{"compound": "RuSn2", "space_group": "I4/mcm", "system": "Pb substituting for Ru, 1 in 8", "method": "r²SCAN", "lattice constant a [Å]": 6.549, "lattice constant c [Å]": 5.769, "mean distance from the doped site to its 10 nearest neighbours [Å]": 2.991, "change in volume per atom [%]": 5.030}
{"compound": "Mg4 Sr1 Y3", "space_group": "P4/mmm", "method": "r²SCAN", "lattice constant a [Å]": 5.530, "lattice constant c [Å]": 7.757}
{"compound": "Cs1 F5 K2 Pd1", "space_group": "P4/mbm", "method": "HSE06", "lattice constant a [Å]": 7.425, "lattice constant c [Å]": 6.294}
{"compound": "Pd2AgTe4", "space_group": "Fd-3m", "method": "r²SCAN", "lattice constant a [Å]": 11.47}
{"compound": "magnesium metavanadate", "space_group": "C2/m", "method": "r²SCAN", "lattice constant a [Å]": 9.754, "lattice constant b [Å]": 3.447, "lattice constant c [Å]": 7.014, "measured": "a = 9.279, b = 3.502, c = 6.731 Å (powder, X-ray diffraction, on the paper's own axes)"}
{"compound": "ikunolite (Bi4S3)", "method": "r2SCAN+D3(BJ)", "lattice constant a [Å]": 4.157, "lattice constant c [Å]": 40.01, "measured": "a = 4.15, c = 39.19 Å (ikunolite)"}
{"compound": "ZrSeHI", "space_group": "R3m", "method": "r2SCAN+D3(BJ)", "lattice constant a [Å]": 3.685, "lattice constant c [Å]": 21.18, "density [g/cm³]": 5.963, "mean distance to the nearest neighbour [Å]": 2.472, "mean spacing of the layers [Å]": 7.059}
{"compound": "orthorhombic lanthanum cuprate", "system": "Cd_La defect, site fraction 1/8", "method": "r²SCAN", "lattice constant a [Å]": 5.311, "lattice constant b [Å]": 13.15, "lattice constant c [Å]": 5.331, "mean distance from the doped site to its 8 nearest neighbours [Å]": 2.621, "change in volume per atom [%]": -2.295}